First-principles data

Compound, Symmetry, System, Method, Remark, Cell volume per atom [Å3/atom], measured
triclinic C8H6F3NO, P-1, 3 GPa, rVV10, -, 8.4, "C8H6F3NO (P-1) at ambient pressure: volume 10.30 Å³/atom (150 K, diffraction)"
LaAgSbF, P4/nmm, -2% uniaxial strain along [001], PET-MAD-S 1.6 (machine-learned potential), -, 21.3, -
tetragonal Cd5OTe4, I-4m2, 0.5 GPa, PET-OMat-S (machine-learned potential), -, 30.8, -
FeGa2, P4/mmm, -, DFT (LDA), not the ground state; doubtful, 14.1, -
tetragonal LaRuGa3, I4mm, -, DFT-PBEsol, -, 19.4, -
orthorhombic CsRbNiI5, Imm2, -, DFT-HSE06, -, 46.0, -
tetragonal Rb3SeO4F, I4/mcm, -, DFT-PBEsol, -, 18.9, -
monoclinic Zr4HfCrN6, C2/m, -, PET-OMat-S (machine-learned potential), -, 13.0, -
tetragonal Ta5Mn4Rh, P4/mmm, -, DFT-r2SCAN, -, 14.5, -
monoclinic NiAgCu6, P2/m, 5 GPa, DFT-HSE06, -, 12.1, -
orthorhombic In5Au2SnSb, Imm2, -, DFT-PBEsol, -, 25.9, -
monoclinic Ba3Sr3Pb2SbGe3, C2, biaxially strained by +1% in the (010) plane, DFT-PBEsol, -, 33.9, -
orthorhombic Y2Pt10Cd3Ga, Amm2, -, PET-OMat-S (machine-learned potential), -, 17.3, -
cubic TaF3Cl, Pm-3m, -, LAK, -, 13.5, -
Ir2Sn, Pnma, -, SevenNet-0 (machine-learned potential), -, 16.4, -
Ba2UCrO6, P4/mmm, P4/mmm order with 67% unlike pairs, DFT-PBEsol, -, 14.2, -
orthorhombic ordered Sn2.5Si1.5Pb, Imm2, biaxially strained by +0.5% in the (001) plane, MACE-MPA-0 (machine-learned potential), doubtful: it relaxed to a cell whose proportions differ from the given one's by over 8%, 31.7, -
orthorhombic Ti4C3O, Cmmm, -, DFT-r2SCAN, -, 10.0, -
monoclinic Ba2CaTaO6, C2/m, biaxially strained by +1% in the (001) plane, DFT-PBEsol, -, 15.2, -
rhombohedral La3Fe2Co6Ni, R-3m, -, DFT-PBEsol, -, 14.5, -
chalcopyrite CuBSe2, -, biaxially strained by -3% in the (001) plane, DFT-r2SCAN, -, 16.4, -
triclinic C5H6N2O5, P-1, 2 GPa, PET-OMAD-S+D3(BJ) (machine-learned potential), -, 8.1, "C5H6N2O5 (P-1) at ambient pressure: volume 9.51 Å³/atom (298 K, diffraction)"
tetragonal Nb4CrMoB4, P4/m, -, DFT-PBEsol, -, 11.6, -
LiBiO2, P4/nmm, -, MACE-MPA-0+D3(BJ) (machine-learned potential), -, 13.9, LiBiO2 (Ibam): volume 14.51 Å³/atom (diffraction)